Calculated properties

Formula; Space group; Theory; Result; expt.
LiCr3Cl8; R-3m; r2SCAN+U+rVV10; E_form -1.47 eV per atom; -
Cs2NaNpBr6; Fm-3m; r2SCAN+rVV10; mean atomic volume 36.9 Å3/atom; -
C30H40FeN2S6; No. 2; r2SCAN+rVV10; m(Fe) 1.04 Bohr magnetons; -
KNa2Tl3Cl6; C2/m; r2SCAN+rVV10; "me* along b 0.62 m_0; me* along c 0.78 m_0; electron effective mass perpendicular to the bc plane 3.4 m_0"; -
AlCo9La2; No. 65; r²SCAN; "⟨V_Bader⟩(La) 20.0 Å^3; ⟨V_Bader⟩(Co) 14.3 Å^3; ⟨V_Bader⟩(Al) 12.8 Å^3"; -
GdAu3Al7; R-3c; r²SCAN; "d ln μ/d ln V of the magnetic moment μ 0.03; bulk modulus (K) 112 GPa"; -
Cr3Ir7; C2/m; r²SCAN; Cr-projected spin moment magnitude from a calculation with spin-orbit coupling 2.52 Bohr magnetons; -
ScPt2Al4; Pnma; r²SCAN; "unscreened free-electron (Drude) plasma energy 4.11 eV; lowest of the three principal unscreened plasma energies 2.10 eV; position of the lowest plasmon resonance 17.73 eV; LSPR quality factor −ε′/ε″ (λ = 633 nm) 0.15; solar absorptance of an opaque sample 40 %; visible light transmission (VLT) through a 10 nm film 28 %"; -
C20H6F8N6O6; No. 2; r2SCAN+rVV10; "C24 3.9 GPa; C25 -3.2 GPa; C26 2.9 GPa; C34 7.5 GPa; C35 -1.7 GPa; C36 0.7 GPa"; -
RbSF5; Pnma; r²SCAN; "S NQCC (absolute value) 22.9 MHz; highest ν_NQR(S) 11.5 MHz"; -
CuRbC2; No. 131; HSE06; "calculated Eg^dir 3.09 eV; calculated band gap with SOC 3.05 eV"; -
MoRaN3; No. 12; r²SCAN; "density-of-states mass of conduction electrons 6.6 m_0; effective density of states at the conduction band edge at 300 K 4.3e+20 per cm³; E_CB2 − E_CB1 0.90 eV; hole effective mass mh* 2.3 m_0; hole density-of-states effective mass 3.7 m_0; Nv at 300 K 1.8e+20 per cm³"; -
Au4Pd3Y2; No. 12; r²SCAN; "lightness in the CIE L*a*b* color space 74; color coordinate a* -1; CIE b* 1; CIELAB chroma 1"; -
Y3MgC3; Pmma; r2SCAN+rVV10; "⟨V_Bader⟩(Y) 17.3 Å^3; ⟨V_Bader⟩(Mg) 28.3 Å^3; ⟨V_Bader⟩(C) 17.7 Å^3"; -
Mg3Sb2; R-3c; r2SCAN+rVV10; bulk elastic modulus 40 GPa; Mg3Sb2 (trigonal CaAl2Si2-type, P-3m1): bulk modulus 38 GPa (300 K, equation of state fit to powder XRD)
Fe2Rh3Ir5; C2/m; r²SCAN; "intraband plasma frequency 2.80 eV; root-mean-square Fermi velocity 2.26 ×10⁵ m/s; figure of merit ρ0λ 15.7 ×10⁻¹⁶ Ω m²; minimum unscreened plasma frequency 2.60 eV; maximum plasma energy ħω_p 3.00 eV; resistivity × MFP along the best axis 13.6 ×10⁻¹⁶ Ω m²"; -